We ran PBEsol on InAl3AsBi3 (space group #38) (using the InAl3AsSb3 cell parameters) (remark: without LO-TO splitting) and found that its maximum zone-center phonon frequency (no LO-TO splitting) is 342 cm^-1.
When AgSn2Te3 (space group Immm) (+3% uniaxial strain along [010]) is calculated with LDA (remark: without LO-TO splitting), the maximum zone-center phonon frequency (no LO-TO splitting) is 125 cm^-1.
We ran Stillinger-Weber (force field) on Cd5SSe3Te (space group #160) (uniaxially strained by +2.4% along [11-20], zero transverse strain) (remark: without LO-TO splitting) and found that its maximum zone-center phonon frequency (no LO-TO splitting) is 345 cm^-1.
When chromium monocarbide (CrC) (space group #225) is calculated with HSE06 (remark: without LO-TO splitting), the maximum zone-center phonon frequency (no LO-TO splitting) is 394 cm^-1.
When HgZn3Se2Te2 (space group #6) is calculated with PBEsol (remark: without LO-TO splitting), the maximum zone-center phonon frequency (no LO-TO splitting) is 213 cm^-1.
We ran PET-OMAD-S (machine-learned potential) on Cu2HgPbS2Se2 (space group #42) (remark: without LO-TO splitting) and found that its maximum zone-center phonon frequency (no LO-TO splitting) is 285 cm^-1.
We ran PET-MAD-S 1.6 (machine-learned potential) on lithium tantalum nitride (LiTaN2) (space group #122) (using the LiVN2 cell parameters) (remark: without LO-TO splitting) and found that its maximum zone-center phonon frequency (no LO-TO splitting) is 874 cm^-1.
When intermetallic MnCu4In (space group #216) (+3% axial strain in the [110] direction) is calculated with r2SCAN (remark: without LO-TO splitting), the maximum zone-center phonon frequency (no LO-TO splitting) is 323 cm^-1.
We ran r2SCAN on Mg2SiGeAs4 (space group #82) (remark: without LO-TO splitting) and found that its maximum zone-center phonon frequency (no LO-TO splitting) is 384 cm^-1.
We ran r2SCAN on Al2NP (space group #160) (external pressure of 10 GPa) (remark: without LO-TO splitting) and found that its maximum zone-center phonon frequency (no LO-TO splitting) is 710 cm^-1.
We ran HSE06 on intermetallic Fe2In3 (space group #164) (remark: without LO-TO splitting) and found that its maximum zone-center phonon frequency (no LO-TO splitting) is 210 cm^-1.
We ran PBEsol on Ag2CdSiSe2Te2 (space group Fmm2) (remark: without LO-TO splitting) and found that its maximum zone-center phonon frequency (no LO-TO splitting) is 368 cm^-1.
We ran r2SCAN on PbGaAlSe4 (space group P4/nbm) (on the lattice of PbGaAlS4) (remark: without LO-TO splitting) and found that its maximum zone-center phonon frequency (no LO-TO splitting) is 417 cm^-1.
We ran rVV10 on lead mercury sulfide (PbHgS2) (space group #38) (remark: without LO-TO splitting) and found that its maximum zone-center phonon frequency (no LO-TO splitting) is 234 cm^-1.
When intermetallic Rh3Cd (space group #194) is calculated with PBEsol (remark: without LO-TO splitting), the maximum zone-center phonon frequency (no LO-TO splitting) is 232 cm^-1.
We ran MACE-MPA-0+D3(BJ) (machine-learned potential) on GeSn2S5Se (space group #156) (remark: without LO-TO splitting) and found that its maximum zone-center phonon frequency (no LO-TO splitting) is 359 cm^-1.
When intermetallic Cu2Sn3 (space group #164) is calculated with PBEsol (remark: without LO-TO splitting), the maximum zone-center phonon frequency (no LO-TO splitting) is 167 cm^-1.
We ran r2SCAN on intermetallic CaZnGa2Al (space group #119) (under biaxial strain of +1.5% in the (001) plane) (remark: without LO-TO splitting) and found that its maximum zone-center phonon frequency (no LO-TO splitting) is 275 cm^-1.
When zinc metastannate (ZnSnO3) (space group #38) (using the ZnGeO3 cell parameters) is calculated with r2SCAN (remark: without LO-TO splitting), the maximum zone-center phonon frequency (no LO-TO splitting) is 862 cm^-1.
We ran r2SCAN on yttrium lutetium oxide (YLu3O8) (space group #8) (remark: without LO-TO splitting) and found that its maximum zone-center phonon frequency (no LO-TO splitting) is 916 cm^-1.
When intermetallic Al2ZrTi (space group #99) is calculated with PET-OMAD-S (machine-learned potential) (remark: without LO-TO splitting), the maximum zone-center phonon frequency (no LO-TO splitting) is 310 cm^-1.
We ran PBEsol on cadmium zinc telluride (Cd4Zn3Te7) (space group #160) (remark: without LO-TO splitting) and found that its maximum zone-center phonon frequency (no LO-TO splitting) is 191 cm^-1.
In the lab, Cs3Bi2Br9 (P-3m1) shows a highest zone-centre phonon of 192 cm⁻¹ (trigonal (I), powder, 300 K, Raman). When cesium bismuth bromide perovskite is calculated with r2SCAN (remark: without LO-TO splitting), the maximum zone-center phonon frequency (no LO-TO splitting) is 190 cm^-1.
We ran r2SCAN on KAg2SbSe4 (space group I-42m) (-1% biaxial strain in the (100) plane) (remark: without LO-TO splitting) and found that its maximum zone-center phonon frequency (no LO-TO splitting) is 246 cm^-1.
When LaScPt2 (space group Amm2) is calculated with HISS (remark: without LO-TO splitting), the maximum zone-center phonon frequency (no LO-TO splitting) is 183 cm^-1.
We ran PET-OMat-S (machine-learned potential) on NaSbSe3 (space group C2/m) (remark: without LO-TO splitting) and found that its maximum zone-center phonon frequency (no LO-TO splitting) is 258 cm^-1.
When BaB2GeO6 (space group #148) (uniaxially strained by +1.5% along [0001], zero transverse strain) is calculated with r2SCAN (remark: without LO-TO splitting), the maximum zone-center phonon frequency (no LO-TO splitting) is 1231 cm^-1.
We ran PET-MAD-S 1.6 (machine-learned potential) on Al2S2Se (space group #71) (remark: without LO-TO splitting) and found that its maximum zone-center phonon frequency (no LO-TO splitting) is 400 cm^-1.
We ran HSE06 on intermetallic Cu3Zn2Al (space group #65) (remark: without LO-TO splitting) and found that its maximum zone-center phonon frequency (no LO-TO splitting) is 285 cm^-1.
When Ga3AlAs3N (space group #25) (using the Ga3AlP3N cell parameters) is calculated with r2SCAN (remark: without LO-TO splitting), the maximum zone-center phonon frequency (no LO-TO splitting) is 563 cm^-1.
When Gd2Mn2Si5Ge (space group Amm2) is calculated with r2SCAN (remark: without LO-TO splitting), the maximum zone-center phonon frequency (no LO-TO splitting) is 437 cm^-1.
We ran PBEsol on Cd3HgSe2STe (space group #8) (remark: without LO-TO splitting) and found that its maximum zone-center phonon frequency (no LO-TO splitting) is 252 cm^-1.